Computed values

Task: estimate the SevenNet-l3i5 (machine-learned potential) result for MnP-type NiSi (Pnma).
Answer: formation enthalpy -0.52 eV/atom
When it is measured, the formation enthalpy is -86.3 kJ/mol.

Task: estimate the GGA-PBEsol result for Mg4HfTiS8 (P2221).
Answer: formation enthalpy -1.42 eV/atom

Task: estimate the PBE+D3 result for BaCaF2Cl2 (R3m).
Answer: formation enthalpy -3.44 eV/atom

Task: estimate the optB88-vdW result for ZrMoSe3Te (P3m1).
Answer: formation enthalpy -0.75 eV/atom

Q: What does GGA-PBEsol give for Pd9Al2Ge (P-3m1)?
A: The formation enthalpy is -0.55 eV/atom.

Task: estimate the SCAN result for Co4InBi (P-6m2) (remark: doubtful: it includes the strain energy of another functional's geometry).
Answer: formation enthalpy 0.53 eV/atom

Q: What does rSCAN give for Pt2ZnAg (P4/mmm) (remark: doubtful: it includes the strain energy of another functional's geometry)?
A: The formation enthalpy is -0.26 eV/atom.

Q: What does GGA-PBEsol give for PtAgCu2 (R-3m)?
A: The formation enthalpy is -0.02 eV/atom.

Task: estimate the GGA-PBE result for MgZnSe2 (P3m1).
Answer: formation enthalpy -0.97 eV/atom

Q: What does vdW-DF-cx give for BaSrHf2O6 (P4/mmm) (remark: doubtful: it includes the strain energy of another functional's geometry)?
A: The formation enthalpy is -3.67 eV/atom.

Task: estimate the r²SCAN result for LaPbAlTiO6 (F-43m).
Answer: formation enthalpy -3.11 eV/atom

Q: What does PET-OMat-S (machine-learned potential) give for Ga5P4As (R3m)?
A: The formation enthalpy is -0.40 eV/atom.

Q: What does SCAN give for Mg2CdCaS4 (Cm) (remark: doubtful: it includes the strain energy of another functional's geometry)?
A: The formation enthalpy is -1.56 eV/atom.

Q: What does MACE-MPA-0 (machine-learned potential) give for WGe2 (I4/mmm)?
A: The formation enthalpy is 0.04 eV/atom.

Q: What does SevenNet-l3i5 (machine-learned potential) give for Mg2SnPI3 (P4/mmm)?
A: The formation enthalpy is -0.59 eV/atom.

Task: estimate the GGA-PBE result for CdMgCl4 (I-4).
Answer: formation enthalpy -1.47 eV/atom